Crystal & Space group & Theory & Volume [Å³ per atom] & experimental value \\
\hline
Li4Al3GaO8 & P1 & r²SCAN & 10.2 & - \\
BiSbSe$_3$ & #62 & PBEsol & 26.9 & - \\
LaAl$_2$Ge$_2$ & #164 & PBEsol & 22.7 & volume 22.43 Å³/atom (diffraction) \\
ScTaC2 & R-3m & PBEsol & 11.5 & - \\